DFT results

| Formula | Space group | System | lab value | Method | Remark | Result |
|---|---|---|---|---|---|---|
| As1 S2 Sn1 Y4 | P2/m, no. 10 | with the lattice vectors of Y4SnSbS2 | - | DFT-HSE06 | - | K0 62 GPa |
| Ba2 Hf1 Nb1 O6 | Fm-3m, no. 225 | ε_biax = +3% in the (111) plane, all other strains zero | - | PET-OMAD-S (machine-learned potential) | - | E_strained − E_unstrained 28.58 meV/atom; average in-plane stress (tensile positive) 10.24 GPa |
| Co3 Mo1 Si4 | R3, no. 146 | under biaxial strain of -1% in the (0001) plane | - | DFT-r2SCAN | - | (0001) out-of-plane strain 0.832 % |
| Au2 Se4 Sn1 Sr1 | I222, no. 23 | - | - | HLE17 | doubtful | electron effective mass 0.66 m_0 |
| Cr5 Mn3 | Im-3m, no. 229 | - | - | PET-OMat-S (machine-learned potential) | - | VRH shear modulus G 98.75 GPa; VRH-averaged elastic modulus E 252.7 GPa; single-crystal elastic constant C11 336.5 GPa; single-crystal elastic constant C12 117.9 GPa; single-crystal elastic constant C44 92.29 GPa; Voigt-Reuss-Hill Poisson ratio ν_VRH 0.279 |
| Co1 Cu4 Ni5 | P4/mmm, no. 123 | -2.4% uniaxial strain parallel to [100] | - | DFT-r2SCAN | doubtful | electron spin polarization in an energy window around EF -46.96 % |
| Al6 Co5 Cu1 | Cmmm, no. 65 | - | - | SevenNet-0 (machine-learned potential) | - | E_f -0.57 eV per atom |
| ScCo2Ga | Cmcm | - | - | MACE-MPA-0 (machine-learned potential) | doubtful: it relaxed to a cell whose proportions differ from the given one's by over 8% | E_f -0.27 eV per atom |
| Mo1 Se1 Sn1 Te3 | P-6m2, no. 187 | - | - | r²SCAN+rVV10 | - | E_f -0.14 eV per atom |
| Co1 Pt5 | Cmmm, no. 65 | - | - | PET-OMat-S (machine-learned potential) | - | VRH shear modulus G 72.14 GPa; VRH-averaged elastic modulus E 195.0 GPa; Voigt-Reuss-Hill Poisson ratio ν_VRH 0.352; isotropic aggregate VP 4.061 km s⁻¹; shear sound speed (polycrystalline) 1.942 km s⁻¹; Debye temperature from elastic constants 263.9 K |
| WMoSe4 | Amm2 | - | - | rev-vdW-DF2 | - | energy relative to the P-6m2 ordering with 0% unlike pairs -1.091 meV/atom |
| Hg1 Se1 Te3 Zn3 | Amm2, no. 38 | - | - | DFT-PBEsol | without LO-TO splitting | highest-frequency Γ mode without LO–TO splitting 184 1/cm |
| Al1 Au2 Zr1 | P63/mmc, no. 194 | - | - | MACE-MPA-0 (machine-learned potential) | - | K0 134 GPa |
| Pt6 Ta7 | R-3m, no. 166 | uniaxial [11-20] strain of -1.5%, laterally clamped | - | DFT-r2SCAN | - | mean nearest-neighbour (NN) spacing 2.662 angstrom; shortest Pt–X distance (X in the first shell) 2.537 angstrom; largest Pt–ligand distance in the first coordination shell 3.167 angstrom |
| Nb1 Se1 Ta1 | P4mm, no. 99 | - | - | N12-SX | - | density of states within about 0.2 eV of the Fermi energy 0.453 states/eV per atom |
| Co6 Cr1 Mn3 Nb2 | C2/m, no. 12 | - | - | DFT-r2SCAN | - | density of states within about 0.4 eV of the Fermi energy 0.462 states/eV per atom; electron spin polarization in an energy window around EF 68.47 %; maximum local spin moment 3.479 Bohr magnetons |
| C2 Ca1 F6 O6 S2 | R-3, no. 148 | ε_biax = +2.4% in the (0001) plane, all other strains zero | - | r²SCAN+D3(BJ) | - | electron effective mass 0.87 m_0 |
| Cd2CoC10N4O8H14Cl4 | P-1, no. 2 | - | - | DFT-PBEsol | doubtful | K0 18 GPa |
| Ru3Ni2Co2 | R-3m | - | - | MACE-MPA-0 (machine-learned potential) | - | single-crystal elastic constant C44 113.4 GPa; Voigt-Reuss-Hill Poisson ratio ν_VRH 0.270; isotropic aggregate VP 6.261 km s⁻¹; shear sound speed (polycrystalline) 3.517 km s⁻¹; Debye temperature from elastic constants 502.7 K |
| SrCuO2 | Cmcm | +1.12% shear strain between [001] and [100] | unstrained SrCuO2 (Cmcm): band gap = 1.42 eV (single crystal, 300 K, polarized absorption) | PBEsol+DMFT | - | calculated energy band gap 1.43 eV |
| FePd7 | Fm-3m | +0.75% biaxial strain in the (110) plane | - | DFT-PBEsol | - | magnetic moment 0.65 μB/atom |
| Al5 As6 In2 Sb1 | R3m, no. 160 | - | - | DFT-r2SCAN | - | E_f -0.47 eV per atom |
| Ge4 Pb1 Si10 Sn1 | Amm2, no. 38 | ε_biax = +1.5% in the (010) plane, all other strains zero | - | DFT-PBEsol | doubtful: the gap is so narrow that the bands may be inverted | electron effective mass 0.14 m_0 |
| Au1 Bi1 Pb1 | F-43m, no. 216 | - | - | DFT-r2SCAN | doubtful | relative energy E_rel (reference: P3m1 structure) -13.65 meV/atom |